DFT results

Calculations on LiSbS2 [P21/m] with PET-OMat-S (machine-learned potential) yield an atomic volume of 21.7 Å^3/atom.

With GGA-PBE, we obtain for Co10AgPd3 [Pm, monoclinic] an atomic volume of 12.5 Å^3/atom.

Calculations on Cs2AlGaS4 [C2, monoclinic] with GGA-PBEsol yield an atomic volume of 30.2 Å^3/atom.

In experiments on TiSi2 (Fddd), the volume is 14.14 Å³/atom (diffraction). Calculations on C54 titanium disilicide with PET-OMat-S (machine-learned potential) yield an atomic volume of 14.1 Å^3/atom.